Computed values

ScAsSe in Pnma, (001) surface, 9.0 Å film; TASK; calculated smallest direct gap 0.711 eV
orthorhombic silver indium sulfide in Pna2_1, (100) surface, 7.0 Å film; HSE06; calculated smallest direct gap 2.142 eV [observed: bulk AgInS2 (orthorhombic, Pna21): band gap = 1.96 eV (single crystal)]
monoclinic In2Ga2S3Se in Cm, sheet, 1 layer; SCAN; calculated smallest direct gap 2.409 eV
hexagonal lithium arsenide in P6_3/mmc, (0001) surface, 15.6 Å film; HSE06; calculated smallest direct gap 1.967 eV
CuBiO3, (001) film, about 13 Å thick (on the ordered crystal's own axes), with As for the outermost Bi; HSE06; calculated smallest direct gap 1.847 eV
hexagonal YAlCO in P6_3mc; GW (G₀W₀@r2SCAN); calculated smallest direct gap 3.239 eV
rhombohedral Li4SrAs2 (lithium strontium arsenide) in R-3m; r2SCAN; calculated smallest direct gap 1.971 eV
cubic Cs2AgRhF6 (cesium silver rhodium fluoride) in Fm-3m, (110) surface, 9.3 Å film; HSE12; calculated smallest direct gap 3.624 eV
hexagonal magnesium oxide in P6_3mc, (11-20) surface, 6.5 Å film; SCAN; calculated smallest direct gap 3.563 eV [observed: bulk MgO (Fm-3m): band gap = 7.8 eV]
CdHgS2 in Pna21, (100) surface, 10.8 Å film; sX-LDA; calculated smallest direct gap 1.594 eV
tetragonal ordered BeSe0.5Te0.5 in I-42d, (110) surface, 11.4 Å film; HSE06; calculated smallest direct gap 3.319 eV
hexagonal strontium oxide in P6_3/mmc, (10-11) surface, 6.0 Å film; N12-SX; calculated smallest direct gap 3.060 eV [observed: bulk SrO (phase not stated): smallest direct gap = 5.79 eV (2 K, at X)]